{"formula": "TaVO5", "sg": "P21/m", "case": "-2% uniaxial strain along [100]", "xc": "DFT (PBEsol)", "volume [Å³ per atom]": 12.6, "expt.": "unstrained TaVO5 (Pnma): volume = 16.19 Å³/atom (diffraction)"}
{"formula": "WSe2", "case": "sheet", "xc": "HSE06@PBE", "ionization potential [eV]": 5.23}
{"formula": "TiTaNbCo9", "sg": "P4mm", "xc": "MACE-MPA-0 (machine-learned potential)", "lowest optical phonon at the zone centre (negative if imaginary) [cm⁻¹]": 96.94}
{"formula": "Hf5S2Se8", "sg": "P3m1", "xc": "PBE+D3(BJ)", "calculated band gap [eV]": 0.26, "expt.": "HfS0.4Se1.6 (alloy, CdI2-type layered hexagonal, P-3m1): band gap = 1.35 eV (300 K, optical absorption)"}
{"formula": "κ-Fe3AlC", "sg": "Pm-3m", "case": "-0.75% biaxial strain in the (110) plane", "xc": "AM05", "density of states within about 0.2 eV of the Fermi level [states/eV per atom]": 1.132, "spin polarisation near the Fermi level [%]": -43.59, "largest spin moment on one atom [μB]": 0.500, "energy relative to the unstrained cell [meV/atom]": 0.572, "mean in-plane stress, positive in tension [GPa]": -2.106}
{"formula": "ordered Ba₀.₅Ca₀.₅ZrO₃", "sg": "#123", "xc": "LAK", "formation energy [eV per atom]": -3.56}
{"formula": "Sc₂In₃AlN₆", "sg": "#8", "xc": "PW91", "calculated band gap [eV]": 1.14}
{"formula": "ScAg₂", "sg": "#191", "case": "at 3 GPa", "xc": "vdW-DF-cx", "volume [Å³ per atom]": 18.1}
{"formula": "rock-salt barium monotelluride", "sg": "#225", "xc": "GW (G₀W₀@PBE)", "calculated band gap [eV]": 2.49}
{"formula": "TiWSe₂", "sg": "#164", "xc": "rSCAN", "calculated band gap [eV]": 0.00}
{"formula": "RuNiGeSi", "sg": "#4", "case": "-0.5% [010] uniaxial strain", "xc": "DFT (r2SCAN)", "calculated band gap [eV]": 0.00}
{"formula": "YLuO₃", "sg": "#161", "case": "+0.75% [112̄0] uniaxial strain", "xc": "DFT (PBEsol)", "remark": "doubtful", "hole mass (harmonic mean over directions) [m_e]": 1.773}
{"formula": "Ga₂Al₄As₃Sb₃", "sg": "#8", "case": "-0.75% (100) biaxial strain", "xc": "DFT (PBEsol)", "mean electron effective mass [electron masses]": 0.07}
{"formula": "ScInO₃", "sg": "#161", "xc": "DFT (LDA)", "lowest optical phonon at the zone centre (negative if imaginary) [cm⁻¹]": 144.6}
{"formula": "RuCo₂NiSi₈", "sg": "#8", "case": "under uniaxial strain of +2% in the [001] direction, other dimensions fixed", "xc": "DFT (r2SCAN)", "density of states within about 0.4 eV of the Fermi level [states/eV per atom]": 0.329}
{"formula": "1T-stannic sulfide", "case": "[112̄0], [0001] shear strain component = +2.25%", "xc": "PBE+D3(BJ)", "mean distance to the nearest neighbour [Å]": 2.579, "shortest distance from S to its first shell of neighbours [Å]": 2.579, "longest distance from S to its first shell of neighbours [Å]": 2.588}
{"formula": "FeTeS", "sg": "#31", "case": "[001], [100] shear strain component = +6.75%", "xc": "DFT (PBEsol)", "energy relative to the unstrained cell [meV/atom]": 16.85, "shear stress [GPa]": 4.822}
{"formula": "GaAl₂P₂N", "sg": "#156", "xc": "MACE-MPA-0 (machine-learned potential)", "lowest optical phonon at the zone centre (negative if imaginary) [cm⁻¹]": 92.14}
{"formula": "TiCo₂NiSi₂", "sg": "#31", "xc": "RPBE", "density of states within about 0.4 eV of the Fermi level [states/eV per atom]": 0.795}
{"formula": "SnSi₆C₇", "sg": "#160", "xc": "DFT (r2SCAN)", "mean electron effective mass [electron masses]": 0.39}
{"formula": "RuO2", "sg": "P42/mnm", "case": "at 1.5 GPa", "xc": "WC", "density of states within about 0.2 eV of the Fermi level [states/eV per atom]": 0.583}
{"formula": "GeSi3", "sg": "P3m1", "case": "+1.2% biaxial strain in the (0001) plane", "xc": "DFT (PBEsol)", "volume [Å³ per atom]": 21.0}
{"formula": "Sn4As3", "sg": "R-3m", "case": "+3.6% uniaxial strain along [1-100]", "xc": "DFT (PBEsol)", "energy relative to the unstrained cell [meV/atom]": 6.799, "uniaxial stress, positive in tension [GPa]": 2.414}
{"formula": "marcasite ferrous disulfide", "case": "-2% (001) biaxial strain", "xc": "GW (G₀W₀@PBE)", "calculated band gap [eV]": 0.74}
{"formula": "MoAg", "sg": "#65", "case": "[010], [100] shear strain component = +0.75%", "xc": "DFT (PBE)", "density of states within about 0.2 eV of the Fermi level [states/eV per atom]": 0.673, "mean Fermi velocity [10⁵ m/s]": 5.650}
{"formula": "ordered MgS₀.₆Se₀.₄", "sg": "#160", "xc": "DFT (PBEsol)", "formation energy [eV per atom]": -1.33}
{"formula": "copper antimony diselenide (CuSbSe₂)", "sg": "#160", "xc": "SCAN", "density of states within about 0.2 eV of the Fermi level [states/eV per atom]": 0.458, "mean Fermi velocity [10⁵ m/s]": 4.128}
{"formula": "SrCu₂As₂", "sg": "#164", "xc": "WC", "remark": "doubtful: it includes the strain energy of another functional's geometry", "formation energy [eV per atom]": -0.41}
{"formula": "ordered HgS₀.₂₅Se₀.₂₅Te₀.₅", "sg": "#111", "xc": "DFT (LDA)", "volume [Å³ per atom]": 29.0}
{"formula": "PdCd₃", "sg": "#221", "case": "-3% [001] uniaxial strain", "xc": "DFT (PBEsol)", "lowest optical phonon at the zone centre (negative if imaginary) [cm⁻¹]": 85.31}
{"formula": "ScGe₂SbTe₅", "sg": "#156", "xc": "rVV10", "shear modulus (Hill average) [GPa]": 21.84, "Young's modulus (Hill average) [GPa]": 55.72, "elastic constant C11 [GPa]": 77.14, "elastic constant C12 [GPa]": 22.54, "elastic constant C13 [GPa]": 26.95}
{"formula": "ordered Mg₀.₅Cd₀.₅SnO₃", "sg": "#146", "case": "at 8 GPa", "xc": "revPBE", "calculated band gap [eV]": 1.94}